Calculated properties

An ultrathin sheet of vanadium disulfide (uniaxial strain ε_yy = +1.5%, y in-plane and ⊥ shortest lattice vector) was studied in DFT (LDA) (remark: without LO-TO splitting), where its highest-frequency Γ mode without LO–TO splitting equals 454 cm⁻¹.

Within DFT (LDA), Ge1 Te1 Zr1 (space group P4/nmm) (+2.4% [001] uniaxial strain, lateral dimensions fixed) (remark: without LO-TO splitting) is found to have a highest-frequency Γ mode without LO–TO splitting of 232 cm⁻¹.

Within PET-OMat-S (machine-learned potential), Al1 Ga1 In1 Sb3 (space group P6_3mc) (remark: without LO-TO splitting) is found to have a highest-frequency Γ mode without LO–TO splitting of 306 cm⁻¹.

Within DFT (LDA), L10 AuCu (space group P4/mmm) (-1% (001) biaxial strain) (remark: without LO-TO splitting) is found to have a highest-frequency Γ mode without LO–TO splitting of 212 cm⁻¹.

Within PBE+D3(BJ), LiAlI4 (space group P-4m2) (remark: without LO-TO splitting) is found to have a highest-frequency Γ mode without LO–TO splitting of 323 cm⁻¹.

Measurements on InP (F-43m) find a highest zone-centre phonon of 308.2 cm⁻¹ (zincblende, 4.2 K, quoted from earlier work). zinc-blende indium phosphide (space group F-43m) was studied in rSCAN (remark: without LO-TO splitting), where its highest-frequency Γ mode without LO–TO splitting equals 297 cm⁻¹.

Experiment gives Tl2SiF6 (Fm-3m) a highest zone-centre phonon of 690 cm⁻¹ (powder, ATR infrared spectroscopy). thallium hexafluorosilicate (space group Fm-3m) was studied in DFT-PBEsol (remark: without LO-TO splitting), where its highest-frequency Γ mode without LO–TO splitting equals 697 cm⁻¹.

Within DFT-PBEsol, ordered Mg0.5Zn0.5SnO3 (space group R3) (P = 6 GPa) (remark: without LO-TO splitting) is found to have a highest-frequency Γ mode without LO–TO splitting of 641 cm⁻¹.

In the lab, Ge1 O4 Zr1 (I41/a) shows a highest zone-centre phonon of 802 cm⁻¹ (powder, Raman spectroscopy). Within PW91, Ge1 O4 Zr1 (space group Cmmm) (remark: without LO-TO splitting) is found to have a highest-frequency Γ mode without LO–TO splitting of 756 cm⁻¹.

In1 La4 Pb4 Sn1 (space group P4/m) was studied in SevenNet-0 (machine-learned potential) (remark: without LO-TO splitting), where its highest-frequency Γ mode without LO–TO splitting equals 110 cm⁻¹.

ZrSi (space group Cmmm) was studied in MACE-MPA-0 (machine-learned potential) (remark: without LO-TO splitting), where its highest-frequency Γ mode without LO–TO splitting equals 310 cm⁻¹.

In experiments on WSSe (P3m1), the highest zone-centre phonon is 422 cm⁻¹ (film, 1 layer, 10 K, Raman). 2H-WSSe (-1% (0001) biaxial strain) was studied in GFN1-xTB (tight binding) (remark: doubtful: it relaxed to a cell whose proportions differ from the given one's by over 8%; without LO-TO splitting), where its highest-frequency Γ mode without LO–TO splitting equals 424 cm⁻¹.

Within DFT-r2SCAN, antiperovskite Ca3PbO (remark: without LO-TO splitting) is found to have a highest-frequency Γ mode without LO–TO splitting of 295 cm⁻¹.

thiospinel zinc thiochromite (uniaxially strained by -1.5% along [001]) was studied in DFT-PBE (remark: without LO-TO splitting), where its highest-frequency Γ mode without LO–TO splitting equals 369 cm⁻¹.

Hf1 N2 Ta1 (space group P-3m1) was studied in DFT-PBE (remark: without LO-TO splitting), where its highest-frequency Γ mode without LO–TO splitting equals 479 cm⁻¹.

palladium metaarsenate (space group P-31m) was studied in PET-OMat-S (machine-learned potential) (remark: without LO-TO splitting), where its highest-frequency Γ mode without LO–TO splitting equals 678 cm⁻¹.